DFT results

Compound, Space group, Theory, Remark, Result, experiment
hexagonal InTa₂Se₄, #187, DFT (r2SCAN), -, net moment 0.00 μB per atom, -
tetragonal ZrAgZn, #107, DFT (r2SCAN), the magnetic order is undecided, largest atomic moment 0.38 μB; magnetisation 0.00 T; size of the spin polarisation at Fermi level 0.00 %; lead of parallel spins over the best other order -1 meV per magnetic atom, -
tetragonal Ba₂NiO₄, #139, "r2SCAN, with independent particles", -, film's extinction coefficient k at 193 nm 0.64; film's refractive index n at 193 nm 1.86; thickness for an optical density of 3 at 193 nm 164 nm, -
rhombohedral Na₉ScMo₆O₂₄, #148, DFT (r2SCAN), -, bulk modulus 32 GPa, -
β-W, -, "the Boltzmann equation for a metal (r2SCAN, scaled by Ziman's formula, with PBEsol's spin-orbit correction)", -, "phonon-limited resistivity at 77 K by Ziman's formula in r2SCAN, with any correction for spin-orbit coupling 3.81 μΩ cm", -
monoclinic Ce₃Th₄O₁₄, #12, r2SCAN+rVV10, -, net moment 0.00 μB per atom, -
monoclinic Ga₂Ge₂O₇, #14, hybrid DFT (HSE06), -, computed band gap 4.52 eV, -
monoclinic ScZr₂Te₄, #12, "the bands' velocities (r2SCAN, with PBEsol's spin-orbit correction)", -, "plasma energy in r2SCAN, with any correction for spin-orbit coupling 2.25 eV", -
cubic ordered Sr₀.₂₅Ca₀.₇₅O, #221, hybrid DFT (HSE06), -, computed band gap 5.02 eV, -
monoclinic As₂Te₃, #14, "HSE06, with r2SCAN's spin-orbit correction", -, computed band gap in the photodiode 1.08 eV, -
CaTe3O8, C2/c, hybrid DFT (HSE06), -, computed least direct gap 3.73 eV; computed band gap with spin-orbit coupling 3.59 eV, -
orthorhombic Hf₂ZrGaC, #63, DFT (r2SCAN), -, energy of formation -0.77 eV per atom, -
orthorhombic ZnMnGeO₄, #62, r2SCAN+U, -, largest atomic moment 4.24 μB; magnetisation 0.00 T; lead of parallel spins over the best other order -15 meV per magnetic atom, -
SrAgTeF, P4/nmm, "AMSET without the carriers' screening of phonons (r2SCAN's bands fitted to HSE06's, with spin-orbit coupling)", -, mobility of holes at 900 K by AMSET 4 cm²/(V s); peak power factor with holes at 900 K by AMSET 5.4 μW/(cm K²); Seebeck coefficient with 10¹⁹ holes per cm³ at 900 K by AMSET 430 μV/K; peak figure of merit with holes at 900 K for an assumed lattice 0.30; mobility of holes at 900 K by AMSET along the second-best axis 6 cm²/(V s); rate at which polar phonons scatter holes in the pure crystal at 900 K 548.2 per ps, -
rhombohedral Bi₆IrO₁₂, #148, Boltzmann equation in r2SCAN, -, "share of the lattice thermal conductivity that is tunnelling between modes at 300 K by the Boltzmann equation in r2SCAN 22.00 %; mean width of the phonons, as a share of their frequency, at 300 K by the Boltzmann equation in r2SCAN 4.10 %", -
rhombohedral Th₃NpN₆, #148, DFT (r2SCAN), -, shear modulus 60 GPa; Young's modulus 160 GPa, -
monoclinic LaBi₃Te₆, #11, r2SCAN+rVV10, -, shear modulus 14 GPa; Young's modulus 36 GPa, -
orthorhombic BaCo(PO₄)F, #19, r2SCAN+U+rVV10, -, net moment 0.00 μB per atom, -
monoclinic LaCu₂In₂(100), #12, r2SCAN+rVV10, -, surface energy 1.20 J/m², -
tetragonal Hf₆Sn₂O(201), #128, DFT (r2SCAN), -, surface energy 1.52 J/m², -
rhombohedral Sr₆CdZr(BO₃)₆, #148, Slack's formula on r2SCAN's elastic constants, -, lattice thermal conductivity at 300 K by Slack's formula 2.54 W/(m K), -
trigonal HfIn₄C₄, #164, r2SCAN with spin-orbit coupling, -, inversion energy by r2SCAN (negative if inverted) -0.08 eV, -
orthorhombic HoBiS₃, #62, DFT (r2SCAN), -, density 6.71 g/cm³; energy above competing phases 17 meV/atom, -
triclinic BaGa₂GeSe₆, #1, DFT (r2SCAN), -, lattice thermal conductivity along a at 300 K by the Boltzmann equation in r2SCAN 0.63 W/(m K); lattice thermal conductivity along b at 300 K by the Boltzmann equation in r2SCAN 0.64 W/(m K); lattice thermal conductivity along c at 300 K by the Boltzmann equation in r2SCAN 0.58 W/(m K); free path beyond which half of the heat is carried at 300 K by the Boltzmann equation in r2SCAN 11.6 nm; mean lattice thermal conductivity with one isotope of each element at 300 K by the Boltzmann equation in r2SCAN 0.64 W/(m K); share of the heat-carrying phonons' scattering that is by four-phonon collisions at 300 K by the Boltzmann equation in r2SCAN 15.0 %, "BaGa2GeSe6 (R3): thermal conductivity = 0.63 W/(m K) (in the basal plane, 298 K), thermal conductivity = 0.76 W/(m K) (along c, 298 K)"